compound & space group & system & experiment & functional & remark & resistivity ρ at 300 K [μΩ cm] \\
\hline
hexagonal TaHfB$_4$ & P6/mmm, no. 191 & - & - & DFT (r2SCAN) & - & 6.4 \\
rhombohedral W$_2$Zr$_2$C$_3$ & R-3m, no. 166 & - & - & DFT (r2SCAN) & - & 60.1 \\
monoclinic Al$_7$Nb & P2/m, no. 10 & - & - & DFT (PBEsol) & - & 17.7 \\
Cu2SnSiP4 & I-4 & - & - & DFT (PBEsol) & - & 33.1 \\
tetragonal RuCoCaGe$_2$ & I-4m2, no. 119 & - & - & DFT (PBEsol) & - & 26.2 \\
tetragonal Co$_2$BaB$_2$ & I4/mmm, no. 139 & - & - & DFT (r2SCAN) & - & 23.9 \\
trigonal Hf$_4$Mg$_2$CN & P-3m1, no. 164 & on the lattice of Mg2Ti4CN & - & DFT (r2SCAN) & - & 22.8 \\
orthorhombic GaInPdRu & Pmmm, no. 47 & - & - & DFT (r2SCAN) & - & 18.1 \\
TiNbCN & Pmm2 & - & - & DFT (r2SCAN) & - & 77.8 \\
monoclinic Al$_3$CoY$_2$ & Cm, no. 8 & - & - & DFT (r2SCAN) & - & 88.3 \\
B32 AlLi & - & - & resistivity 27 μΩ cm (295 K) & DFT (r2SCAN) & doubtful: two programs disagree under PBEsol & 39.4 \\
hexagonal AgTi$_6$Ge & P-6m2, no. 187 & on the lattice of Ti6AgSn & - & DFT (r2SCAN) & doubtful & 129.4 \\